Simulation summary

rock salt NaF
functional: DFT (PBE)
shear modulus (Hill average): 29.36 GPa
Young's modulus (Hill average): 72.31 GPa
elastic constant C11: 90.93 GPa
elastic constant C12: 21.87 GPa
elastic constant C44: 26.34 GPa
Poisson's ratio (Hill average): 0.232
experimental value: shear modulus = 30.7 GPa, Young's modulus = 77 GPa (cubic, 293 K, polycrystal average from single-crystal data), C11 = 97 GPa (NaCl type, single crystal, 300 K), C12 = 21.05 GPa (300 K, ultrasonic pulse-echo), C44 = 27.94 GPa (300 K), Poisson's ratio = 0.24 (single crystal, 300 K, isotropic average of handbook single-crystal elastic constants)